Simulation summary

Sn₃Si₅GeC₃ (Cm), biaxially strained by -3% in the (001) plane
functional: PET-OMAD-S (machine-learned potential)
volume: 17.2 Å³/atom

Mo₃Si₄ (I4/mmm)
functional: PBEsol+DMFT
largest lasting moment of a d shell in the paramagnet: 0.064 μB
largest instantaneous moment of a d shell: 1.718 μB
mass enhancement of the quasiparticles: 1.077

NiO₂F₂ (P1̄), ε_[010] = -1.2%, uniaxial
functional: rVV10
lowest optical phonon at the zone centre (negative if imaginary): 147.8 cm⁻¹

TiAgZnGa (Pmmm)
functional: HSE06
remark: doubtful: it includes the strain energy of another functional's geometry
formation energy: -0.18 eV/atom

Ta2MoPt (Fm-3m)
functional: r²SCAN
lowest optical phonon at the zone centre (negative if imaginary): 113.9 cm⁻¹

Al₂Ga₄As₃Sb₃ (P3m1)
functional: r²SCAN
volume: 25.8 Å³/atom

ordered Ga₀.₇₅Al₀.₂₅As (Pmm2)
functional: PET-MAD-S 1.6 (machine-learned potential)
volume: 22.8 Å³/atom

Y₂SSe₂ (Immm)
functional: GGA-PBEsol
bulk modulus: 48 GPa

chalcopyrite AgInS₂ (I4̄2d)
functional: TM
formation energy: -0.40 eV/atom

Ag₂CdSnSTe₃ (Cm), ε_[010] = -1%, uniaxial
functional: r²SCAN+rVV10
volume: 30.6 Å³/atom

pyrite-type PdSe₂
functional: SevenNet-l3i5 (machine-learned potential)
volume: 20.5 Å³/atom
lab value: PdSe2 (Pbca): volume 21.20 Å³/atom (diffraction)

RbFeF6 (R-3m)
functional: MACE-MPA-0 (machine-learned potential)
remark: doubtful: it relaxed to a cell whose proportions differ from the given one's by over 8%
volume: 18.7 Å³/atom

V₂CN (P3m1)
functional: r²SCAN+SOC
volume: 8.8 Å³/atom

CaLa₂CuAl₃Ge₂ (Amm2)
functional: r²SCAN
density: 5.105 g/cm³
mean distance to the nearest neighbour: 2.825 Å
lattice constant a: 4.368 Å
lattice constant b: 12.43 Å
lattice constant c: 7.280 Å
mean distance from the Cu site to its 9 nearest neighbours: 2.795 Å

LaOBr (P4/nmm), at 1 GPa
functional: M06-2X
computed band gap: 7.89 eV
lab value: LaOBr (P4/nmm) at ambient pressure: band gap 5.35 eV (powder, diffuse reflectance)

ScGe₂SbS₅ (Cm)
functional: HSE06
volume: 23.7 Å³/atom

Ti₄Co₂Al₃Ga₃ (I4/mmm)
functional: BLYP
density of states within about 0.4 eV of the Fermi level: 0.791 states/eV per atom
spin polarisation near the Fermi level: -1.48 %
largest spin moment on one atom: 0.343 μB

Pt2Mo-type MoNi₂
functional: PET-OMAD-S (machine-learned potential)
shear modulus (Hill average): 109.3 GPa
Young's modulus (Hill average): 284.8 GPa
Poisson's ratio (Hill average): 0.303
longitudinal speed of sound in a polycrystal: 6.242 km/s
transverse speed of sound in a polycrystal: 3.318 km/s
elastic Debye temperature: 483.6 K

Mo2Co2PtNi (P4/mmm), on the lattice of Fe2Co2PtNi
functional: HSE06
density of states within about 0.2 eV of the Fermi level: 0.641 states/eV per atom

L12 Au₃Cu, +2% biaxial strain parallel to (110), zero out-of-plane strain
functional: WC
computed band gap: 0.00 eV
lab value: unstrained Au3Cu (ordered L1_2, Pm-3m): band gap 0 eV (metallic, no gap)

FeSnSi (I4/mmm)
functional: r²SCAN+SOC
density of states within about 0.4 eV of the Fermi level: 0.430 states/eV per atom
largest spin moment on one atom: 1.359 μB
largest orbital moment on one atom, in size: 0.023 μB

Rb₂HSeI (P2₁/m)
functional: GGA-PBEsol
electron effective mass: 0.33 m_e

RbCrS2 (R3m), +2% biaxial strain in the (10-10) plane, other dimensions held
functional: r²SCAN
lowest optical phonon at the zone centre (negative if imaginary): 76.80 cm⁻¹

ZnTiF6 (Fm-3m)
functional: PBEsol+U
shear modulus (Hill average): 37.55 GPa
Young's modulus (Hill average): 100.7 GPa
elastic constant C11: 235.1 GPa
elastic constant C12: 40.08 GPa
elastic constant C44: 17.26 GPa